Crystal & Space group & System & experimental value & Functional & Result \\
\hline
AlScO$_{3}$ & C2/m & - & AlScO3 (Pnma): volume 9.30 Å³/atom (293 K, diffraction) & MACE-MPA-0 (machine-learned potential) & volume per atom 11.6 Å³ per atom \\
zincblende HgS & - & in the unit cell of CdS & unstrained HgS (cubic, F-43m): C44 26.4 GPa; unstrained HgS (β, F-43m): C11 81.3 GPa (300 K), C12 62.2 GPa (300 K) & r²SCAN+rVV10 & G$_{Hill}$ 11.45 GPa; isotropic Young's modulus in the Voigt–Reuss–Hill (VRH) scheme 32.56 GPa; elastic constant C$_{11}$ 76.74 GPa; elastic constant C$_{12}$ 65.18 GPa; elastic constant C$_{44}$ 18.06 GPa; Voigt-Reuss-Hill Poisson ratio ν$_{VRH}$ 0.421 \\
WReSnSe$_{6}$ & Cm & - & - & PBE+D3(BJ) & volume per atom 21.4 Å³ per atom \\
antifluorite K$_{2}$O & - & - & - & TASK & electron effective mass m* 0.50 m_e \\